compound	space group	system	expt.	theory	remark	volume per atom [Å³/atom]
PtCoOSe	R3m	+0.8% biaxial strain in the (0001) plane	-	PET-OMat-S (machine-learned potential)	-	15
AuAg2Bi2	Cmce	+1.2% biaxial strain in the (100) plane	-	GGA-PBEsol	-	23
Pt3Pd3GeSi2	P-62m	+3.6% biaxial strain in the (0001) plane	-	PET-OMat-S (machine-learned potential)	-	15
Th2S3-type Ti$_{2}$O$_{3}$	-	+2% biaxial strain in the (001) plane	unstrained Ti2O3 (R-3c): volume 10.53 Å³/atom (diffraction)	GFN1-xTB (tight binding)	-	9
GeSi$_{11}$	Cm	-	-	GGA-PBEsol	-	20
Ge3N4	P31c	-	-	SevenNet-l3i5 (machine-learned potential)	-	13
ZrHfSi$_{4}$	Pmma	+1% biaxial strain in the (010) plane	-	PET-OMAD-S (machine-learned potential)	-	16
TiTaNb2N4	P4/mmm	at 4.5 GPa	-	GGA-PBEsol	-	10
PbAl$_{4}$Si	R3m	-	-	vdW-DF-cx	-	21
rock-salt ScSb	-	-	volume 25.14 Å³/atom (diffraction)	rev-vdW-DF2	-	25
4H-Ge	-	-	Ge (Fd-3m): volume 22.63 Å³/atom (diffraction)	GGA-PBEsol	-	23
PtPd	I41/amd	-	-	revPBE	-	16
Al$_{4}$Cu$_{2}$NiPt	Pmmm	-1% biaxial strain in the (001) plane	-	GGA-PBE	-	13
BaCaHfZrO6	F-43m	-	-	r2SCAN meta-GGA	-	14
ZrO2	P42/nmc	-	volume 11.13 Å³/atom (diffraction)	r²SCAN+SOC	-	11
Ni	-	-	volume 10.94 Å³/atom (293 K, diffraction)	GGA-PBE	-	11
ZnCd$_{2}$MgTe$_{4}$	Cm	+1% uniaxial strain along [001]	-	MACE-MPA-0+D3(BJ) (machine-learned potential)	-	33
SnSiO$_{4}$	C2	-3% uniaxial strain along [001]	-	GGA-PBE	-	18
Sn$_{4}$Ni$_{4}$CuAg$_{7}$	Pm	-2% biaxial strain in the (010) plane	-	MACE-MPA-0 (machine-learned potential)	-	17
ZnSe	P63/mmc	-	ZnSe (F-43m): volume 22.55 Å³/atom (diffraction)	LAK	-	20
ZnMn$_{3}$N	Pm$\bar{3}$m	-	volume 11.88 Å³/atom (diffraction)	SCAN	not the ground state; doubtful	12
GeSi$_{3}$O$_{8}$	C2	-1% biaxial strain in the (001) plane	-	rigid-ion Morse (force field)	-	14
TaTiSi$_{2}$	Immm	+1% biaxial strain in the (010) plane	-	MACE-MPA-0 (machine-learned potential)	-	15
CrAgS$_{2}$	R3m	-4.5% biaxial strain in the (0001) plane	unstrained CrAgS2 (R3m): volume 18.11 Å³/atom (diffraction)	GGA-PBEsol	-	16
Mg$_{3}$CTe	Pm$\bar{3}$m	+0.8% biaxial strain in the (001) plane	-	GGA-PBE	-	18
Ga2NAs	P3m1	-	-	PET-MAD-S 1.6 (machine-learned potential)	-	17
Hf3Zr2N5	C2/m	+4.5% biaxial strain in the (001) plane	-	SevenNet-l3i5 (machine-learned potential)	-	13
Hg$_{3}$S$_{2}$Te	P3m1	-	-	Stillinger-Weber (force field)	-	28
CrMo$_{2}$Ta$_{3}$N$_{6}$	C2/m	-1.5% biaxial strain in the (001) plane	-	PET-OMat-S (machine-learned potential)	-	10
MoW$_{3}$Te$_{8}$	P$\bar{6}$m2	-1.2% uniaxial strain along [11-20]	-	rev-vdW-DF2	-	25
InTaAs2Cl2	Pm	-1.6% biaxial strain in the (001) plane	-	PBE+D3(BJ)	-	25
MoZrN$_{2}$	P$\bar{6}$m2	+0.5% uniaxial strain along [1-100]	-	GGA-PBE	-	11